BiMoSbSe5 (P1)
functional: r2SCAN+rVV10
volume: 26 A^3/atom

NiMn₂O₄ (nickel manganite) (P2/m)
functional: r2SCAN+U
volume: 11 A^3/atom
experiment: NiMn2O4 (Fd-3m): volume 10.77 Å³/atom (diffraction)

MgSmCa₂N₃ (P4/mmm)
functional: r2SCAN
volume: 17 A^3/atom

HgLiNaO₂ (Cccm)
functional: r2SCAN
volume: 17 A^3/atom

ordered Rb₀.₅Li₀.₅FeO₂ (P2₁/c)
functional: r2SCAN+U
volume: 15 A^3/atom

Cs₉C₂N₂I₇ (C2/m)
functional: r2SCAN
volume: 42 A^3/atom

NbTlF₆ (Fm3̄m)
functional: r2SCAN
volume: 26 A^3/atom

Al2RuVO6 (P1)
functional: r2SCAN+U
volume: 9 A^3/atom